Calculated properties

| Crystal | Symmetry | System | Functional | Remark | Result | lab value |
|---|---|---|---|---|---|---|
| YGaCl6 | Fm-3m, No. 225 | - | HSE06 | - | density 2.487 g/cm³; mean distance to the nearest neighbour 2.396 Å; lattice constant a 9.973 Å; mean distance from the Cl site to its 2 nearest neighbours 2.493 Å | - |
| Ta2MoS4Se2 | P3m1, No. 156 | - | r2SCAN+rVV10 | - | density of states within about 0.2 eV of the Fermi level 0.571 states/eV per atom | - |
| rhombohedral BiFeO3 | R3c, No. 161 | -2% (11-20) biaxial strain | SevenNet-l3i5 (machine-learned potential) | - | energy relative to the unstrained cell 4.800 meV/atom; mean in-plane stress, positive in tension -2.961 GPa | - |
| LiHTe | Pmc21 | +2.25% biaxial strain in the (100) plane | PBEsol | - | lattice constant a 6.628 Å; lattice constant b 4.545 Å; lattice constant c 9.084 Å; density 3.290 g/cm³; mean distance to the nearest neighbour 2.059 Å; shortest distance from Li to its first shell of neighbours 2.811 Å | - |
| Sc3As2Se | P63/mmc, No. 194 | uniaxial strain ∥ [0001]: +1.5% | vdW-DF-cx | - | density of states within about 0.4 eV of the Fermi level 0.334 states/eV per atom | - |
| β-Nb2C | - | +2.25% shear, axes [11-20] and [1-100] | r2SCAN-L | - | density of states within about 0.2 eV of the Fermi level 0.435 states/eV per atom | - |
| Zr2CuAsP | P3m1, No. 156 | at a pressure of 2.5 GPa | r2SCAN+SOC | - | volume 17.0 Å³/atom | - |
| NO2 | P-1, No. 2 | at a pressure of 3 GPa | HSE06+D3 | - | volume 11.3 Å³/atom | NO2 (P21/c) at ambient pressure: volume = 13.54 Å³/atom (228 K, diffraction) |
| Ba2AgPd3Zn4 | C222 | - | rVV10 | - | density of states within about 0.2 eV of the Fermi level 0.496 states/eV per atom | - |
| K3Ag2AuAs2 | P1 | - | PET-OMat-S (machine-learned potential) | - | shear modulus (Hill average) 8.70 GPa; Young's modulus (Hill average) 23.03 GPa; highest zone-centre vibration of the computed cell 223.6 cm⁻¹; energy relative to the C2/m order 1.216 meV/atom; Poisson's ratio (Hill average) 0.324; longitudinal speed of sound in a polycrystal 2.618 km/s | - |
| TiNb3S6Se2 | R-3m, No. 166 | - | PET-OMAD-S (machine-learned potential) | - | shear modulus (Hill average) 30.11 GPa; Young's modulus (Hill average) 77.20 GPa; elastic constant C11 93.81 GPa; elastic constant C12 38.06 GPa; elastic constant C13 39.37 GPa; elastic constant C33 111.3 GPa | - |
| Li3Mg | I4/mmm, No. 139 | - | RPA@r2SCAN | - | formation energy -0.03 eV/atom | - |
| Mn2SeTe | Cm, No. 8 | - | r²SCAN | - | formation energy -0.77 eV/atom | - |
| hexagonal K3Bi | P63/mmc, No. 194 | at a pressure of 1 GPa | r²SCAN | - | lowest optical phonon at the zone centre (negative if imaginary) 31.16 cm⁻¹ | - |
| Cl | Cmce, No. 64 | at a pressure of 3 GPa | vdW-DF-cx | doubtful | hole mass (harmonic mean over directions) 2.732 m_e | - |
| NiIr2Se4 | C2/m | - | PBEsol+DMFT | - | largest lasting moment of a d shell in the paramagnet 0.453 μB; largest instantaneous moment of a d shell 1.047 μB; mass enhancement of the quasiparticles 1.662 | - |